cadmium pyrophosphate (C2/m), cell parameters taken from Co2P2O7 / MACE-MPA-0 (machine-learned potential) / lowest zone-center optical phonon frequency (negative if imaginary) -57.15 1/cm
In3AlAs2Sb2 (Cmm2), under uniaxial strain of +1% in the [010] direction, other dimensions fixed / DFT (PBEsol) / strain energy 0.808 meV atom⁻¹ / applied uniaxial stress (σ > 0 for tension) 0.878 GPa
L12 Pd3Sn (Pm-3m) / HISS / mean atomic volume 16 A^3/atom; vs experiment: volume 15.61 Å³/atom (diffraction)
AgGa2S3I (Cm) / r2SCAN+SOC / E_form -0.7 eV atom⁻¹
Sc4SnC2Sb (P-6m2) / PET-OMAD-S (machine-learned potential) / bulk modulus B0 91 GPa
magnesium hexafluorotitanate (R-3) / r2SCAN meta-GGA (remark: doubtful: two programs disagree under PBEsol) / a 5.239 Å / unit-cell parameter c 13.34 Å
TiTa2Nb3 (P4/mmm), -1.5% strain applied along the [110] axis / HSE06 hybrid DFT / average DOS within approximately ±0.2 eV of the Fermi level 1.388 states/eV per atom / strain energy 1.316 meV atom⁻¹ / applied uniaxial stress (σ > 0 for tension) -1.671 GPa
Y2TeSe (P4mm) / r2SCAN meta-GGA / electron-phonon resistivity at 300 K 72 micro-ohm cm